compound, symmetry, system, measured, functional, remark, result
Rh13Ag3In14, #164, -, -, r2SCAN meta-GGA, -, E_form -0.44 eV/atom
Sn5SiO3, #4, -, -, "r²SCAN, with independent particles", -, imaginary part of the film's refractive index at 365 nm 2.44; optical constant n of the film at a wavelength of 365 nm 2.86
Sr2RhVO6, #87, -, -, HSE06 hybrid DFT, -, computed direct band gap 1.67 eV
YPO4 (yttrium(III) phosphate), #14, -, "YPO4 (I41/amd): thermal conductivity 12.02 W/(m K) (polycrystal, 98% dense, 293 K, from thermal diffusivity and specific heat)", Boltzmann equation in r²SCAN, -, "relative coherence contribution to the lattice thermal conductivity at 300 K (BTE, r2SCAN) 11.45 %; κph anisotropy ratio (max/min, 300 K, r2SCAN-BTE) 1.16; smallest eigenvalue of the κL tensor at 300 K (r2SCAN-BTE) 3.39 W/(m·K); r2SCAN BTE mode-averaged phonon linewidth normalized by frequency at 300 K 1.77 %; direction-averaged lattice contribution to the thermal conductivity at 300 K from Boltzmann transport theory at the r2SCAN level 3.72 W/(m·K); isotropically averaged lattice contribution to the thermal conductivity for a crystallite size of 20 nm at 300 K (DFT, r2SCAN) 2.2 W/(m·K)"
ordered Rb0.5K0.5Ni2CoO6, #12, "(001) surface, no spin", -, r²SCAN+U, -, surface energy 0.41 J/m2
Be6Al4Si8C11N4, #156, temperature: 300, -, Boltzmann equation in the hybrid HSE06, -, orientationally averaged κph at T = 300 K from the BTE with HSE06 force constants 123.74 W/(m·K); HSE06-BTE average phonon linewidth normalized by frequency at 300 K 0.31 %; HSE06 BTE fraction of phonon thermal conductivity arising from intermode tunneling at 300 K 0.45 %
PdCuAl3, #63, spin-orbit: if heavy, -, r2SCAN meta-GGA, -, "ρph(300 K) along the best-conducting direction (r2SCAN, SOC-corrected where applicable) 7.70 uOhm cm; resistivity along the most resistive direction divided by that along the least resistive (r²SCAN, any spin-orbit correction included) 1.20; ρph(77 K) from Ziman's resistivity formula 1.02 uOhm cm; temperature coefficient of the phonon-limited resistivity at 300 K (r2SCAN, with any spin-orbit correction) 0.384 % per K; Drude relaxation time at 300 K (r2SCAN, with any spin-orbit correction) 18.9 fs; Drude plasma frequency from r2SCAN, SOC-corrected where applicable 5.62 eV"
LiCu2S2, #122, -, -, r2SCAN meta-GGA, -, optical transmission window width above the lowest-energy plasmon 0.46 eV; width of the spectral range with hyperbolic behavior 0.00 eV; chroma √(a*² + b*²) 23; CIELAB lightness 32; red–green coordinate a* -23; color coordinate b* -6
Pb2BiIn3S8, C2/m, -, -, r2SCAN meta-GGA, -, optical permittivity ε_opt 9.42; lowest optical phonon frequency 23 cm⁻¹; highest phonon frequency at Γ with the non-analytical term correction 303 cm⁻¹; maximum refractive index n over all polarization directions 3.20; average Born effective charge of In 4.25 e
YNiAs, #194, "(10-14) surface, no spin", -, DFT (PBEsol), -, surface energy 1.33 J/m2
CuMg9O10, C2/m, -, -, r²SCAN+U, -, magnetization M 0.00 μ_B/atom
Cr2TiO5, #15, -, -, HSE06 hybrid DFT, -, computed electronic band gap 3.18 eV
FeTi6SbO16, Pmmm, -, -, r²SCAN+U, -, magnetization M 0.00 μ_B/atom
Sr2Pd, #62, -, -, linear response in r²SCAN, -, electron-phonon coupling constant λ 0.24
BeAl4S7, #9, -, -, DD-RSH-CAM, -, computed electronic band gap 5.20 eV
spinel manganese thiochromite, #227, -, -, Boltzmann equation in the hybrid HSE06, without scattering by spins, "anisotropy factor κ_lat(max)/κ_lat(min) at T = 300 K from the BTE with the HSE06 hybrid functional 1.00; smallest eigenvalue of κ_lat (HSE06, phonon BTE, T = 300 K) 19.09 W/(m·K); κl,avg (HSE06, T = 300 K) 19.1 W/(m·K)"
KMgPO4, Pna21, -, -, DD-r²SCANH, -, "DD-r²SCANH direct–fundamental gap difference Eg,dir − Eg 0.00 eV"
NbMoO4, P-421m, "double counting: following, bands: r2scan, kelvin: 600, wavelength: 633", -, r²SCAN+DMFT at 600 K with no U on the anions, -, "reflectivity at 633 nm (DMFT) 28 %; DMFT-calculated linear absorption coefficient for 633 nm light 24.8 per μm; threshold energy hν for an absorption coefficient of 5 per μm (insulator, DMFT) 1.0 eV; DMFT solar absorptance of an insulating film 200 nm thick 82 %"
Hg5S4O14, #5, -, -, G0W0 with the Bethe-Salpeter equation (from r²SCAN), "estimated for the indirect exciton, with the direct one at 3.87 eV", computed Eg^opt (G0W0+BSE) 3.79 eV
Li2Ca3Pr3Zn4, #123, -, -, r2SCAN meta-GGA, -, mean atomic volume 27.1 Å³/atom
Bi3AsTe3, #11, -, -, r²SCAN+rVV10, -, rigidity modulus 18 GPa; Young's modulus of elasticity 45 GPa
CaLa2ZnTi2O9, #14, -, -, HSE06 hybrid DFT, -, static k value 47.6
SiP2, Pnma, -, -, HSE06 hybrid DFT, -, magnetization M 0.00 μ_B/atom
ordered Sc1.5In0.5N, #194, -, -, r2SCAN meta-GGA, -, rigidity modulus 93 GPa; Young's modulus of elasticity 226 GPa
La2Cu2O5, #2, temperature: 300, -, r²SCAN+U, -, "r2SCAN+U BTE 4ph share of heat-carrying phonon scattering at T = 300 K 14.0 %; phonon mean free path at 50% cumulative lattice thermal conductivity at 300 K (BTE, r2SCAN+U) 13.3 nm"
Li4ON2, #44, -, -, r2SCAN meta-GGA, -, density 1.82 g cm⁻³; E_coh 3.69 eV/atom; density of states at the Fermi level 0.077 per eV per atom
VRuIr6, #221, "wavelength: 633, thickness: 10", -, r2SCAN meta-GGA, -, mean absorption cross section per unit volume of a small sphere in water at wavelengths from 400 to 700 nm 6.7 μm² per μm³; mean absorption cross section per unit volume of a small sphere in water at wavelengths from 700 to 1350 nm 2.6 μm² per μm³; average interband ε2 from 800 to 2500 nm 78.5
LiAl2NbN4, #31, (101) surface, -, r2SCAN meta-GGA, -, surface energy 1.77 J/m2
BaTa3Nb5O14, #26, -, -, r2SCAN meta-GGA, -, incompressibility 200 GPa
ThSiO4 (thorium(IV) silicate), #88, -, "ThSiO4 (I41/amd): formation enthalpy -2144 kJ/mol, or -3.703 eV/atom (powder, 298 K, oxide melt solution calorimetry)", r2SCAN meta-GGA, -, E_form -3.58 eV/atom
Tc3O8, #51, -, -, r2SCAN meta-GGA, -, mean atomic volume 12.2 Å³/atom
Li2Ag4Te3, P-3m1, -, -, r²SCAN+D4, -, mean atomic volume 24.1 Å³/atom